According to GGA-PBEsol, Cu<sub>2</sub>Au<sub>7</sub> (No. 162) has a bulk modulus of 172 GPa.
At the PET-OMat-S (machine-learned potential) level, Ir<sub>4</sub>Fe<sub>5</sub> (No. 139) (remark: not the ground state) shows a bulk modulus of 119 GPa.
According to MACE-MPA-0 (machine-learned potential), Ni<sub>6</sub>PdRh<sub>2</sub>Fe<sub>3</sub> (No. 25) has a bulk modulus of 198 GPa.
Measurements on CdS (P63mc) find a bulk modulus of 62 GPa. According to PET-OMat-S (machine-learned potential), wurtzite CdS (P63mc) has a bulk modulus of 53 GPa.
According to PET-OMat-S (machine-learned potential), CdAlNi<sub>4</sub>Ca<sub>4</sub> (No. 47) has a bulk modulus of 54 GPa.
At the GGA-PBEsol level, Ti2Ni4AlGa (P4/mmm) shows a bulk modulus of 175 GPa.
According to PET-OMAD-S (machine-learned potential), AgY<sub>2</sub>Mg (No. 46) (remark: doubtful: it relaxed to a cell whose proportions differ from the given one's by over 8%) has a bulk modulus of 50 GPa.
At the GGA-PBEsol level, LiAuS (No. 63) shows a bulk modulus of 27 GPa.
At the PET-OMat-S (machine-learned potential) level, Sc5Co4Ge (P4/mmm) shows a bulk modulus of 105 GPa.
At the PET-OMAD-S (machine-learned potential) level, ZrVCN (No. 160) shows a bulk modulus of 253 GPa.
At the MACE-MPA-0 (machine-learned potential) level, LiZrNiIn (P4/nmm) shows a bulk modulus of 74 GPa.
At the PET-OMat-S (machine-learned potential) level, TiSnAg<sub>2</sub>Te<sub>4</sub> (No. 42) shows a bulk modulus of 29 GPa.